Simulation summary

Crystal & Space group & System & Functional & Mean atomic volume [Å3/atom] & experimental value \\
\hline
Al$_{6}$P$_{5}$As & C222, No. 21 & under uniaxial strain of +0.8% in the [010] direction & GFN1-xTB (tight binding) & 22 & - \\
TaNb2Rh3 & P4/mmm & - & GGA-PBEsol & 15 & - \\
ZrAuIn & P-6m2, No. 187 & - & HSE06 & 20 & - \\
ordered ZnSn$_{0.5}$Ge$_{0.5}$Bi$_{2}$ & I-4, No. 82 & - & r²SCAN & 33 & - \\
Ge$_{7}$S$_{5}$SeTe & R3m, No. 160 & - & GGA-PBEsol & 21 & - \\
Cd$_{4}$HgZnSe$_{6}$ & P3m1, No. 156 & - & GGA-PBEsol & 27 & - \\
In$_{2}$Al$_{4}$N$_{3}$As$_{3}$ & P3m1, No. 156 & - & GGA-PBEsol & 18 & - \\
rock-salt ZnO & Fm-3m, No. 225 & under uniaxial strain of -0.75% in the [001] direction & PET-MAD-S 1.6 (machine-learned potential) & 10 & unstrained ZnO (P63mc): volume = 11.90 Å³/atom (298 K, diffraction) \\